Cd₂Mg₂Te₅Zn (space group R3m) was studied in HSE12, where its theoretical smallest direct gap equals 2.322 eV.
Within PET-OMat-S (machine-learned potential), Ba2GeTe5 (space group Cm) is found to have a shear modulus (Hill average) of 8.42 GPa, a Young's modulus (Hill average) of 22.21 GPa, a Poisson's ratio (Hill average) of 0.319, a longitudinal speed of sound in a polycrystal of 2.461 km/s, a transverse speed of sound in a polycrystal of 1.268 km/s and an elastic Debye temperature of 124.6 K.
Within SevenNet-l3i5 (machine-learned potential), MgZn2Sb2 (space group P-3m1) is found to have a formation energy of -0.1 eV/atom.
Within r2SCAN meta-GGA, AlGaIr₂ (space group Fm3̄m) (same cell size and shape as Ir₂ZnGa) is found to have a density of states within about 0.2 eV of the Fermi level of 0.383 states/eV per atom, a mean Fermi velocity of 3.736 10⁵ m/s, a Drude plasma energy (mean over directions) of 4.536 eV and a resistivity times mean free path, ρλ (mean over directions) of 21.09 10⁻¹⁶ Ω m².
C₄CdHgN₄S₃Se (space group P1) was studied in DFT (PBEsol), where its static dielectric constant equals 6.
Ag₂MgS₄Si (space group I4̄2m) was studied in DFT-LDA, where its lowest optical phonon at the zone centre (negative if imaginary) equals 53.20 cm⁻¹, its mean electronic relative permittivity equals 6.324, its long-wavelength refractive index (mean over directions) equals 2.515 and its birefringence (extraordinary less ordinary index) equals 0.137.
Within r2SCAN meta-GGA, Sc2GaN3 (space group C2/m) is found to have a theoretical smallest direct gap of 1.498 eV.
AgCuHgS₄Sn (space group I4̄) was studied in DFT-LDA, where its lowest optical phonon at the zone centre (negative if imaginary) equals 34.83 cm⁻¹.
AgIn₃La₂ (space group P3m1) (at 1.5 GPa) was studied in AM05, where its theoretical band gap equals 0.0 eV.
CoNiPd (space group Imm2) was studied in DFT (PBEsol), where its net magnetic moment equals 0.9 μB/atom.
Within SevenNet-0 (machine-learned potential), MnP-type platinum monogermanide (space group Pnma) is found to have a lowest optical phonon at the zone centre (negative if imaginary) of 15.07 cm⁻¹.
MoPd₃ (space group P6₃/mmc) was studied in DFT-LDA, where its density of states within about 0.4 eV of the Fermi level equals 0.952 states/eV per atom.
Within vdW-DF3-opt2, SnV (space group P2₁3) is found to have a density of states within about 0.2 eV of the Fermi level of 0.732 states/eV per atom and an energy relative to the P6/mmm structure of 144.7 meV/atom.
CoB (cobalt monoboride) (space group Pnma) ((010)-plane biaxial strain: +1.5%) was studied in PBEsol+DMFT, where its largest lasting moment of a d shell in the paramagnet equals 0.040 μB, its largest instantaneous moment of a d shell equals 1.412 μB and its mass enhancement of the quasiparticles equals 1.302.
Within r2SCAN+SOC, As₂BaHf (space group P6₃/mmc) is found to have a volume of 26 Å³/atom.
N₄NbRuV₂ (space group P3m1) was studied in SOGGA, where its density of states within about 0.2 eV of the Fermi level equals 0.554 states/eV per atom.
Within DFT (PBEsol), AlMoNbRh (space group P4mm) is found to have a resistivity times mean free path, ρλ (in the basal plane) of 8.689 10⁻¹⁶ Ω m² and a resistivity times mean free path, ρλ (along c) of 15.14 10⁻¹⁶ Ω m².
Within PET-OMAD-S (machine-learned potential), Ir₂MoTa (space group Cmmm) is found to have a shear modulus (Hill average) of 145.9 GPa, a Young's modulus (Hill average) of 377.4 GPa, a Poisson's ratio (Hill average) of 0.293, a longitudinal speed of sound in a polycrystal of 5.226 km/s, a transverse speed of sound in a polycrystal of 2.828 km/s and an elastic Debye temperature of 380.6 K.
Within DFT (PBEsol), Ta3Ir5 (space group Amm2) (remark: without LO-TO splitting) is found to have a highest zone-center phonon frequency of 215 cm-1.
Within r2SCAN meta-GGA, Ba₂In₃Mg (space group Cm) (remark: without LO-TO splitting) is found to have a highest zone-center phonon frequency of 214 cm-1.
C₂NRe₉ (space group P6̄2m) was studied in DFT (PBEsol), where its formation energy equals -0.1 eV/atom.
Within DFT-LDA, GaIn₄P₂Sb₃ (space group R3m) ((0001)-plane biaxial strain: +1%) is found to have an energy relative to the unstrained cell of 1.998 meV/atom and a mean in-plane stress, positive in tension of 1.099 GPa.
Within DFT (PBEsol), Ag₃Hf₂TiZr₆ (space group Cmmm) ((001)-plane biaxial strain: +3%) is found to have a density of states within about 0.4 eV of the Fermi level of 0.884 states/eV per atom, an energy relative to the unstrained cell of 10.58 meV/atom and a mean in-plane stress, positive in tension of 2.497 GPa.
Within r2SCAN meta-GGA, Co₂VZn (space group P4/mmm) (shear strain of +1.5% between the [110] and [001] directions) is found to have a mean distance to the nearest neighbour of 2.422 Å, a shortest distance from Zn to its first shell of neighbours of 2.493 Å and a longest distance from Zn to its first shell of neighbours of 2.888 Å.
Within PET-OMAD-S+D3(BJ) (machine-learned potential), HgMgO₂ (space group R3̄m) is found to have a volume of 13 Å³/atom.
Au3Sn (space group Pmmn) was studied in optB86b-vdW (remark: doubtful: it includes the strain energy of another functional's geometry), where its formation energy equals -0.1 eV/atom.
Br₆LaRbSn (space group P312) ((112̄0)-plane biaxial strain: -1%) was studied in PET-OMat-S (machine-learned potential), where its volume equals 43 Å³/atom.
Within rVV10, CrF₆GeIn (space group P3) (+0.75% uniaxial deformation along [112̄0]) is found to have a lowest optical phonon at the zone centre (negative if imaginary) of 52.01 cm⁻¹.
CaMgO₆Ti₂ (space group R3) was studied in rigid-ion Morse (force field), where its volume equals 11 Å³/atom.
Within HISS, half-Heusler GeIrTa is found to have a theoretical band gap of 1.9 eV. In the lab, it shows a band gap of 1.64 eV (cubic half-Heusler (LiAlSi-type), ceramic, 300 K, UV-vis diffuse reflectance).
Within r2SCAN meta-GGA, wurtzite cadmium(II) selenide ((101̄0)-plane biaxial strain: +1%) (remark: without LO-TO splitting) is found to have a highest zone-center phonon frequency of 180 cm-1.
Within DFT (PBEsol), AuTiZn₂ (space group Fm3̄m) is found to have a lowest optical phonon at the zone centre (negative if imaginary) of 122.8 cm⁻¹, an electron-phonon coupling constant λ of 0.536 and an electrons' mean free path at 300 K of 2.987 nm.